First-principles data

compound  symmetry  system  theory  remark  result  experiment
orthorhombic Al1 Co1 Nb1  #62  (010)-oriented surface, 3.9 Å film  MS0  -  work function 4.6 eV  -
orthorhombic In2 Pd1 Zr1  #63  (010)-oriented surface, 10.4 Å film  DFT (PBEsol)  -  electronic density of states near the Fermi level (within about 0.2 eV) 0.577 states/eV per atom  -
monoclinic Mo1 Se2 Te2 W1  #8  freestanding sheet, 1 layer  HSE06+D3  -  computed direct band gap 1.664 eV  -
cubic Au2 Ga1 Zr1  #225  (110)-oriented surface, 4.6 Å film  DFT (PBEsol)  -  electronic density of states near the Fermi level (within about 0.2 eV) 0.792 states/eV per atom  -
Sr3Bi2Se6  R-3m  As substituting for Bi, 1 in 6  r²SCAN+D3(BJ)  -  substitution energy E$_{sub}$ 1.1 eV  -
rhombohedral N4 Ti1 V2 Zr1  #166  substitutional boron impurity at the nitrogen site ($\mathrm{B_{N}}$) (next to 3 Ti and 3 Zr), 4.17% B  optB86b-vdW  doubtful: the cells may differ in a second way, such as a distortion that only some of them made, so their differences needn't come from the stated change  electronic density of states near the Fermi level (within about 0.4 eV) 0.573 states/eV per atom  -
trigonal Ru3 Sc1 Sn2  #164  -  MACE-MPA-0 (machine-learned potential)  without LO-TO splitting  highest optical phonon frequency at Γ 242 cm-1  -
rhombohedral Ag3 Cu4  #146  neutral vacant copper site ($\mathrm{Va_{Cu}}$) (site 2 of 2), 28-atom cell, Ag-rich  HSE06 hybrid DFT  doubtful: it includes the strain energy of another functional's geometry  formation energy 0.9 eV  -
NiAl7  Fm-3m  -  DFT-LDA  doubtful  electronic density of states near the Fermi level (within about 0.4 eV) 0.461 states/eV per atom  -
orthorhombic Au1 Ca2 Sr1  #62  -  DFT (PBEsol)  -  electronic density of states near the Fermi level (within about 0.4 eV) 0.930 states/eV per atom  -
triclinic Ca1 Pt5 Sb1  #2  substitutional indium impurity at the antimony site ($\mathrm{In_{Sb}}$), 1 in 6  HSE06 hybrid DFT  doubtful: the cells may differ in a second way, such as a distortion that only some of them made, so their differences needn't come from the stated change  electronic density of states near the Fermi level (within about 0.4 eV) 0.484 states/eV per atom  -
orthorhombic Ge1 Y2 Zn3  #69  -  optPBE-vdW  -  electronic density of states near the Fermi level (within about 0.4 eV) 0.544 states/eV per atom  -
Cu2CdSiS3Te  Cm  -  r²SCAN+D4  -  computed largest eigenvalue gap in the neighborhood of the Fermi level 1.067 eV; computed electronic gap between occupied and empty levels 1.067 eV  -
orthorhombic Ag1 Al3 Cu4  #51  -  r²SCAN+SOC  -  electronic density of states near the Fermi level (within about 0.4 eV) 0.227 states/eV per atom  -
ZrZn3  P63/mmc  W substituting for Zr, 1 in 6  optB88-vdW  doubtful: it includes the strain energy of another functional's geometry  substitution energy E$_{sub}$ 2.6 eV  -
delafossite PdCoO$_{2}$  -  substitutional beryllium impurity at the cobalt site ($\mathrm{Be_{Co}}$), 1 in 7  HSE06 hybrid DFT  -  substitution energy E$_{sub}$ -1.4 eV  -
rhombohedral Ca2 Ru1 Zn3  #166  substitutional europium impurity at the calcium site ($\mathrm{Eu_{Ca}}$), 1 in 8  DFT (PBEsol)  -  electronic density of states near the Fermi level (within about 0.4 eV) 0.685 states/eV per atom; spin polarisation near the Fermi level 24.74 %; net spin magnetisation per cell 7.034 μB; maximum site-projected spin moment 6.738 μB  -
monoclinic B3 C4 Lu4  #10  substitutional silicon impurity at the carbon site ($\mathrm{Si_{C}}$) (site 2 of 2), 1 in 16  PET-OMat-S (machine-learned potential)  -  substitution energy E$_{sub}$ 3.1 eV  -
wolframite-type InNbO$_{4}$  -  -  MACE-MPA-0 (machine-learned potential)  -  average volume per atom 13 A^3/atom  volume 11.96 Å³/atom (diffraction)
tetragonal B1 H4 Na1  #137  (110)-oriented surface, 9.0 Å film  DFT (PBEsol)  -  ionization potential (IP) 7.0 eV  -
cubic Co1 Hf1 Ru1 Zr1  #216  (110)-oriented surface, 4.5 Å film  DFT-LDA  -  computed energy gap 0.0 eV  -
Ta3WMo8  Immm  -  EAM (force field)  without LO-TO splitting  highest optical phonon frequency at Γ 265 cm-1  -
trigonal F6 Mg2 Sr1  #162  (11$\bar{2}$0)-oriented surface, 10.5 Å film  r2SCAN meta-GGA  -  EA 1.8 eV  -
orthorhombic Al2 Ga1 Rh1 Sc3 Sn2  #38  -  N12  -  computed energy gap 0.0 eV  -